Computed values

HSE06+D3(BJ) gives Ag<sub>3</sub>CuBr<sub>4</sub>Cl<sub>4</sub> in #12 (remark: doubtful) a volume of 24.9 Å³ per atom.
DFT-r2SCAN gives ZnBeO<sub>2</sub> in #122 (+0.5% isotropic strain within the (100) plane) a volume of 9.1 Å³ per atom.
PET-MAD-S 1.6 (machine-learned potential) gives SrBaK<sub>2</sub>I<sub>6</sub> in #146 a volume of 50.2 Å³ per atom.
DFT (LDA) gives Ca<sub>2</sub>C in #225 a volume of 19.4 Å³ per atom.
DFT (LDA) gives HgF in #139 (P = 2 GPa) (remark: doubtful: it relaxed to a cell whose proportions differ from the given one's by over 8%) a volume of 15.7 Å³ per atom. When HgF (I4/mmm) at ambient pressure is measured, the volume is 18.25 Å³/atom (diffraction).
DFT-HSE06 predicts that PdFe<sub>4</sub>Zr in #216 has a volume of 14.5 Å³ per atom.
DFT-PBEsol gives TlLi<sub>2</sub>NaI<sub>4</sub> in #65 a volume of 32.5 Å³ per atom.
PET-OMat-S+D3(BJ) (machine-learned potential) predicts that chalcopyrite ZnGeN<sub>2</sub> (+1% isotropic strain within the (001) plane) has a volume of 11.5 Å³ per atom. Experiment gives unstrained ZnGeN2 (Pna21) a volume of 11.40 Å³/atom (diffraction).
DFT-r2SCAN gives YAcNa<sub>2</sub>S<sub>4</sub> in #10 (P = 4.5 GPa) a volume of 23.0 Å³ per atom.
DFT-r2SCAN gives Zr2N2Se in P63/mmc (+0.5% biaxial strain in the (0001) plane) a volume of 15.4 Å³ per atom.
r2SCAN+D3(BJ)-ATM+SOC gives TaS2 in Cm a volume of 19.6 Å³ per atom. Measurements on TaS2 (Fmm2) find a volume of 35.06 Å³/atom (diffraction).
DFT (LDA) predicts that Zn<sub>5</sub>S<sub>2</sub>SeTe<sub>2</sub> in #160 has a volume of 22.7 Å³ per atom.
DFT-PBEsol gives Sr<sub>2</sub>CAs<sub>2</sub>BrI in #8 a volume of 31.4 Å³ per atom.
DFT-PBEsol predicts that BiK<sub>2</sub>LiCl<sub>6</sub> in #146 has a volume of 27.2 Å³ per atom.
SevenNet-l3i5 (machine-learned potential) gives Sn<sub>2</sub>Ag<sub>2</sub>Ba in #139 a volume of 27.8 Å³ per atom. Experiment gives it a volume of 26.26 Å³/atom (diffraction).
r2SCAN+SOC gives BiBa<sub>4</sub>TeSBr in #119 a volume of 40.8 Å³ per atom.
r2SCAN+D3(BJ) predicts that chalcopyrite ZnGeAs2 in I-42d (+2.4% biaxial strain in the (110) plane) has a volume of 23.0 Å³ per atom. Experimentally, unstrained ZnGeAs2 (I-42d) has a volume of 22.40 Å³/atom (diffraction).
DFT-r2SCAN predicts that ZnAuLaCa in #216 has a volume of 25.2 Å³ per atom.
PET-MAD-S 1.6+D3(BJ) (machine-learned potential) gives Al<sub>4</sub>Ga<sub>2</sub>P<sub>3</sub>As<sub>3</sub> in #115 a volume of 21.3 Å³ per atom.
MACE-MPA-0 (machine-learned potential) predicts that In<sub>2</sub>LaGe<sub>2</sub> in #164 has a volume of 26.1 Å³ per atom.
DFT-PBEsol gives Al<sub>2</sub>AgLiS<sub>4</sub> in #121 a volume of 19.9 Å³ per atom.
PET-MAD-S 1.6+D3(BJ) (machine-learned potential) predicts that H5NCl2 in Imm2 has a volume of 13.7 Å³ per atom.
EAM (force field) predicts that TaMo in Cmme has a volume of 16.7 Å³ per atom.
LDA+SOC predicts that Cd2Hg2SSe3 in P3m1 has a volume of 26.5 Å³ per atom.